Simulation summary

orthorhombic AgBiS(0 1 0) surface (Pnma), 4.4-Å-thick slab / HSE / ionization energy 5.43 eV
monoclinic ZrWAl6 (C2/m), neutral zirconium-on-aluminum antisite (Zr(Al)) (next to 8 Al, 3 W and 1 Zr), +1% biaxial strain in the (001) plane ({101} in the parent tetragonal cell), 24-atom supercell / GGA-PBEsol / density of electronic states g(E) within roughly 0.4 eV on either side of the Fermi level 0.372 states/eV per atom
trigonal Ga2AlP2As (P3m1), neutral arsenic vacancy (V(As)), 24 atoms/cell / HSEsol (remark: doubtful) / total magnetic moment per cell 0.500 μ_B / maximum spin magnetic moment on a single atom 0.040 μ_B
monoclinic ordered Cd0.4Zn0.6O (Cm), chlorine incorporated on the oxygen sublattice (Cl(O)) (site 2 of 5), 1 out of 15 / GGA-PBE / cell parameter a 11.64 Å / b-axis length 3.419 Å / cell length c 8.521 Å / average bond length at the dopant site (4 nearest neighbors) 2.558 Å / volumetric strain based on volume per atom 3.870 %
monoclinic Pt2AgCu4Al3(0 1 0) surface (Cm), 8.4-Å-thick slab / r²SCAN / workfunction 4.63 eV
monoclinic Ge2Si7C3 (Cm), arsenic incorporated on the germanium sublattice (As(Ge)) (4-fold site), 1 out of 6 / r²SCAN / ΔE_sub 0.00 eV
monoclinic Ni2Cu5(1 0 0) surface (C2/m), 8.2-Å-thick slab / GGA-PBE / workfunction 4.38 eV
Cu2Sb-type MnAlGe (P4/nmm) / r²SCAN / density of electronic states g(E) within roughly 0.2 eV on either side of the Fermi level 0.344 states/eV per atom / spin polarisation of the electronic states near the Fermi level 41.06 % / maximum spin magnetic moment on a single atom 2.411 μ_B; vs observed: ordered moment = 1.4 μB (powder, for Mn, neutron diffraction)